DFT results

revPBE gives cubic Cu3N a mean atomic volume of 14.4 Å³ per atom. Experimentally, it has a volume of 13.87 Å³/atom (diffraction). MS2 gives siderite (FeCO3) a calculated Eg^dir of 2.01 eV. LDA gives L12 YbIn3 a ΔEf of -0.46 eV/atom. OFR2 gives Lu [No. 194] a rigidity modulus μ of the isotropic aggregate of 34.9 GPa, an isotropic Young's modulus of 84.8 GPa, an aggregate Poisson's ratio of 0.215, a C11 of 99.6 GPa, a C12 of 31.5 GPa and a C13 of 21.3 GPa. Measurements on it find a shear modulus of 27.1 GPa, a Young's modulus of 68.5 GPa (single crystal, Hill average of measured single-crystal constants), a Poisson's ratio of 0.261 (298 K), a C11 of 86.2 GPa (295 K, measured values compiled by Hearmon), a C12 of 32 GPa (hcp, single crystal, 300 K, adiabatic) and a C13 of 28.3 GPa (hcp, single crystal, 77.2 K). MS2 gives LuMnO3 [P63cm] a C33 of 363 GPa, a C44 of 102 GPa and a C66 of 58.2 GPa. optB86b-vdW predicts that InSb2Se4Br [No. 12] has a unit-cell edge length a of 20.876 angstrom, a b of 4.033 angstrom, a cell parameter along the c axis of 11.970 angstrom and an angle β between lattice vectors a and c of 118.66 degrees. When it is measured, a = 20.772, b = 4.002, c = 11.939 Å (293 K, X-ray diffraction, on the paper's own axes). revPBE+D3 gives bcc W a unit-cell edge length a of 3.149 angstrom. Experimentally, it has a = 3.165 Å (α, bcc, 298 K). RPBE predicts that orthorhombic BaH2 has a mean atomic volume of 19.5 Å³ per atom. Experiment gives it a volume of 18.54 Å³/atom (diffraction).